Computed values

Q: What does r²SCAN give for rock-salt ZrC [Fm-3m] (+3% biaxial strain in the (110) plane)?
A: The atomic volume is 14 Å³ per atom.
As measured, unstrained ZrC (Fm-3m) has a volume of 12.98 Å³/atom (298 K, diffraction).

Q: What does GGA-PBEsol give for Pt2 Te1 [P6_3/mmc] (+4.5% uniaxial strain along [1-100], other dimensions held)?
A: The lowest zone-center optical phonon frequency (negative if imaginary) is 45.77 cm-1.

Task: estimate the r²SCAN result for NaCaCdBi [F-43m].
Answer: atomic volume 28 Å³ per atom

Q: What does LDA give for Co3 Ru1 Sr8 [Pm-3m] (on the lattice of Sr8RuIr3) (remark: doubtful)?
A: The net magnetization is 0.1 μB per atom.